Computed values

rhombohedral BN by DD-RSH-CAM → calculated widest gap near the Fermi level 6.635 eV, calculated gap between filled and empty levels 6.635 eV; vs lab value: optical gap 5.95 eV (3-layer polytype, 8 K, micro-photoluminescence)
BaIrAs2, (001) thin film, about 11 Å thick (on the ordered crystal's own axes), with Ru for the outermost Ir by SG4 → density of states within about 0.2 eV of the Fermi level 0.449 states/eV per atom
CdZn2SeTe2 [Cm], P replacing Te (P_Te) (next to 2 Cd and 2 Zn), 1 in 12 by SG4 (remark: doubtful: it includes the strain energy of another functional's geometry) → substitution energy 1.1 eV
MgPd2Cu [I4/mmm], Au replacing Pd (Au_Pd) (site 1 of 2), 1 in 16 by DFT (LDA) → density of states within about 0.4 eV of the Fermi level 0.251 states/eV per atom
TiMo2S5Se, As replacing S (As_S) (site 1 of 5) in a sheet, 1 in 15 by DFT-r2SCAN → lattice constant a 3.257 Å, lattice constant b 16.99 Å, height between the outermost atoms 3.359 Å, mean distance from the doped site to its 3 nearest neighbours 2.551 Å, change in area per atom 0.200 %
α-TiAu by DFT-r2SCAN → lattice constant a 3.325 Å, lattice constant c 6.090 Å; vs lab value: a = 3.335, c = 6.028 Å
Sb2SeTe2 [P-1], S replacing Se (S_Se) (3-fold site), 1 in 6 by r2SCAN+D3(BJ) → lattice constant a 4.191 Å, lattice constant b 11.07 Å, lattice constant c 11.32 Å, mean distance from the doped site to its 3 nearest neighbours 2.681 Å, change in volume per atom -0.337 %
ZrTa2Pt2Se10 [P3m1], neutral Pt-site vacancy (V_Pt) (site 1 of 2), 45-atom cell by rVV10 → density of states within about 0.4 eV of the Fermi level 0.427 states/eV per atom
WZn6 [Fm-3m], Mg replacing Zn (Mg_Zn), 1 in 24 by DFT-HSE06 → density of states within about 0.4 eV of the Fermi level 0.413 states/eV per atom
Sc2Ga8Al [P4/mmm], neutral Al vacancy, 44-atom cell, from the pure elements by DFT-PBEsol (remark: doubtful) → formation energy 0.2 eV
In2Ga2Se3Te [Pm] by r2SCAN+D3(BJ) → hole mass (harmonic mean over directions) 0.262 m_e, shear modulus (Hill average) 17.01 GPa, Young's modulus (Hill average) 42.12 GPa, Poisson's ratio (Hill average) 0.238
Ir8Pt [C2/m] by GFN1-xTB (tight binding) → volume 16 Å³ per atom
YbAs [Fm-3m], Y substituting for Yb, 1 in 16 by DFT-r2SCAN → change in volume per atom 0.228 %
rock-salt MgO, Be replacing Mg (Be_Mg), 1 in 27 by DFT-HSE06 → calculated widest gap near the Fermi level 6.413 eV, calculated gap between filled and empty levels 6.413 eV; vs lab value: undoped MgO (rock salt, Fm-3m): band gap 7.7 eV
Hf2Pd3Ag [P4mm], (110) surface, 9.7 Å film by DFT-HSE06 → calculated band gap 0.0 eV
HfSn2Pt2S10 [P3m1], Ga replacing Sn (Ga_Sn) (site 1 of 2), 1 in 6 by GAM (remark: doubtful: it includes the strain energy of another functional's geometry) → substitution energy 1.0 eV